First-principles data

## TaWPt<sub>6</sub> [P-6m2, hexagonal]
r2SCAN results
ρ(300 K): 25 uOhm cm

## KLaCs<sub>2</sub>I<sub>6</sub> [R3, rhombohedral]
HSE06 results
calculated band-gap energy: 4.6 eV

## La<sub>2</sub>YO<sub>3</sub> [P-3m1, trigonal], +2.4% isotropic strain within the (0001) plane
r2SCAN results
(0001) out-of-plane strain: -2.609 %

## NbPd<sub>2</sub>Al [P4/mmm, tetragonal], at 4 GPa
PBEsol results
density of states N(E) averaged over approximately E<sub>F</sub> ± 0.2 eV: 0.579 states/eV per atom
mean carrier speed at the Fermi energy: 4.781 10⁵ m/s

## La<sub>2</sub>O<sub>2</sub>Te [I4/mmm, tetragonal], under uniaxial strain of +0.75% in the [110] direction
PBEsol results
mean atomic volume: 22 Å³/atom
measured: unstrained La2O2Te (I4/mmm): volume 22.26 Å³/atom (diffraction)

## W<sub>2</sub>SO<sub>5</sub> [P4mm, tetragonal]
r2SCAN+rVV10 results
remark: doubtful: it relaxed to a cell whose proportions differ from the given one's by over 8%
mean atomic volume: 17 Å³/atom

## ordered Mg<sub>0.5</sub>Hg<sub>0.25</sub>Zn<sub>0.25</sub>Te [I-42m, tetragonal]
HSE06 results
calculated band-gap energy: 1.8 eV

## Hf2ZrSeS5 [Cm]
PBEsol results
remark: doubtful
ε<sub>∞</sub> (isotropic average): 11.79
mean long-wavelength refractive index: 3.434

## Zn7S4Se3 [R3m]
PBEsol results
mean long-wavelength refractive index: 2.568

## MgGa<sub>2</sub>S<sub>2</sub>Te<sub>2</sub> [C2, monoclinic]
r2SCAN results
ε<sub>∞</sub> (isotropic average): 6.278
mean long-wavelength refractive index: 2.506

## YScAlN3 [P3m1], +1.6% uniaxial strain along [1-100]
PBEsol results
remark: without LO-TO splitting
ω<sub>max</sub>(Γ): 656 1/cm

## ordered CuS<sub>0.5</sub>Te<sub>0.5</sub> [P-4m2, tetragonal]
PBEsol results
density of states N(E) averaged over approximately E<sub>F</sub> ± 0.2 eV: 0.596 states/eV per atom
mean carrier speed at the Fermi energy: 4.889 10⁵ m/s
VRH shear modulus G: 15.43 GPa
VRH Young's modulus: 43.55 GPa
C<sub>11</sub>: 103.9 GPa
C<sub>12</sub>: 61.19 GPa

## Mg<sub>2</sub>ZnSTe<sub>2</sub> [Imm2, orthorhombic]
PBEsol+D3(BJ) results
E<sub>f</sub>: -0.8 eV/atom

## ordered Ba<sub>0.5</sub>Sr<sub>1.5</sub>SnS<sub>4</sub> [C2, monoclinic]
MACE-MPA-0 (machine-learned potential) results
mean atomic volume: 29 Å³/atom

## Al<sub>4</sub>NAs<sub>2</sub>Sb [I-4, tetragonal]
BEEF-vdW results
frequency of the lowest Γ-point optical mode (negative values denote imaginary frequencies): 103.3 1/cm

## BaRaCaWO<sub>6</sub> [F-43m, cubic]
r2SCAN results
static dielectric constant κ: 28

## SrYCuSe<sub>3</sub> [Cmcm, orthorhombic]
LDA results
remark: doubtful: it includes the strain energy of another functional's geometry
E<sub>f</sub>: -1.6 eV/atom

## MnO [Cmc2<sub>1</sub>, orthorhombic], -3% isotropic strain within the (001) plane
r2SCAN+rVV10 results
maximum local spin moment: 4.005 μ_B
strain-induced change in total energy: 8.821 meV atom⁻¹
average of the two in-plane principal stresses (tension taken as positive): -3.667 GPa
measured: unstrained MnO (rock-salt, Fm-3m): ordered moment 4.7 μB (for Mn)

## La<sub>2</sub>O<sub>2</sub>Se [I4/mmm, tetragonal], -0.5% isotropic strain within the (001) plane
r2SCAN results
(001) out-of-plane strain: 0.288 %

## Zr<sub>3</sub>Ir<sub>6</sub>FeCo<sub>2</sub> [C2/m, monoclinic]
HSE06 results
remark: not the ground state; doubtful: the cell isn't fully relaxed
calculated band-gap energy: 0.0 eV

## CuGeAs2 [I-42d]
HISS results
mean atomic volume: 21 Å³/atom

## TiTaNbIr [F-43m]
r2SCAN results
E<sub>f</sub>: -0.5 eV/atom

## ZrCuAl<sub>5</sub> [P4/mmm, tetragonal]
rVV10 results
mean atomic volume: 17 Å³/atom

## Pt<sub>3</sub>Zn [P-6m2, hexagonal]
r2SCAN results
density of states N(E) averaged over approximately E<sub>F</sub> ± 0.2 eV: 0.789 states/eV per atom
mean carrier speed at the Fermi energy: 5.030 10⁵ m/s
polarization-averaged intraband plasma energy: 7.035 eV
bare in-plane plasma frequency ω<sub>p</sub>,ab: 7.570 eV
intraband plasma energy for polarisation parallel to the c axis: 5.817 eV
ρ<sub>0λ</sub> averaged over transport directions: 6.688 10⁻¹⁶ Ω m²